First-principles data

Task: estimate the DFT (PBEsol) result for GdOCl (space group P4/nmm).
Answer: atomic volume 16.9 Å^3/atom

Task: estimate the DFT (r2SCAN) result for LiIrSn2 (space group Cmcm).
Answer: atomic volume 20.1 Å^3/atom

Task: estimate the DFT (PBEsol) result for Nb5Co (space group Cmmm).
Answer: atomic volume 16.2 Å^3/atom

Task: estimate the DFT (PBEsol) result for RbK5P2 (space group P3m1).
Answer: atomic volume 34.7 Å^3/atom

Q: What does MACE-MPA-0 (machine-learned potential) give for CsTlTaCl6 (space group P3m1) (-3% isotropic strain within the (0001) plane) (remark: doubtful: it relaxed to a cell whose proportions differ from the given one's by over 8%)?
A: The atomic volume is 32.3 Å^3/atom.

Q: What does DFT (r2SCAN) give for ZrP12 (space group Fm-3m)?
A: The atomic volume is 19.5 Å^3/atom.

Q: What does DFT (r2SCAN) give for WMoRuCo3 (space group R3m)?
A: The atomic volume is 12.9 Å^3/atom.

Task: estimate the DFT (PBEsol) result for Hg2Ge2SeS (space group P21/m).
Answer: atomic volume 23.6 Å^3/atom

Task: estimate the hybrid DFT (HSE06) result for Ti4N2O5 (space group I4cm).
Answer: atomic volume 9.6 Å^3/atom

Q: What does hybrid DFT (HSE06) give for In2HfSiO7 (space group Cm)?
A: The atomic volume is 13.5 Å^3/atom.

Q: What does r2SCAN+rVV10 give for Fe7Co (space group Fm-3m)?
A: The atomic volume is 11.8 Å^3/atom.

Task: estimate the DFT (r2SCAN) result for TiPd2NiGe2 (space group P-4m2).
Answer: atomic volume 15.1 Å^3/atom

Task: estimate the r2SCAN+D3(BJ) result for C16H6N4O4 (space group P21) (P = 6 GPa).
Answer: atomic volume 8.7 Å^3/atom
Experiment gives C16H6N4O4 (P21) at ambient pressure a volume of 10.83 Å³/atom (100 K, diffraction).

Task: estimate the PET-OMat-S (machine-learned potential) result for Sc3Ag3VTe8 (space group R-3m) (P = 3 GPa).
Answer: atomic volume 26.3 Å^3/atom

Task: estimate the OFR2 result for Cu3Sn (space group P63/mmc) (+2.4% biaxial strain in the (11-20) plane).
Answer: atomic volume 14.1 Å^3/atom
When unstrained Cu3Sn (Cmcm) is measured, the volume is 14.29 Å³/atom (293 K, diffraction).

Q: What does HSE06+D3 give for C2H6Cd (space group P21/c) (at 0.5 GPa)?
A: The atomic volume is 10.2 Å^3/atom.
Measurements on C2H6Cd (P21/c) at ambient pressure find a volume of 11.16 Å³/atom (150 K, diffraction).

Task: estimate the SevenNet-0 (machine-learned potential) result for ZnIn2O4 (space group Cmcm).
Answer: atomic volume 12.3 Å^3/atom

Task: estimate the DFT (PBEsol) result for Co3Pd (space group Imm2).
Answer: atomic volume 11.6 Å^3/atom

Q: What does HSE06+D3(BJ) give for C8H10Sb2 (space group P21/c)?
A: The atomic volume is 9.8 Å^3/atom.

Q: What does PET-MAD-S 1.6 (machine-learned potential) give for SnPd2Cu (space group P4/mmm)?
A: The atomic volume is 15.4 Å^3/atom.

Task: estimate the MACE-MPA-0 (machine-learned potential) result for Zr6FeAl2 (space group P-62m).
Answer: atomic volume 20.0 Å^3/atom
When it is measured, the volume is 20.29 Å³/atom (diffraction).

Task: estimate the MS0 result for MoNi2Ga (space group P4/mmm).
Answer: atomic volume 12.2 Å^3/atom

Task: estimate the PET-OMat-S (machine-learned potential) result for Mg3IrAu2 (space group P4/mmm).
Answer: atomic volume 17.0 Å^3/atom

Task: estimate the MACE-MPA-0 (machine-learned potential) result for La2CoGa10 (space group I4/mmm).
Answer: atomic volume 19.5 Å^3/atom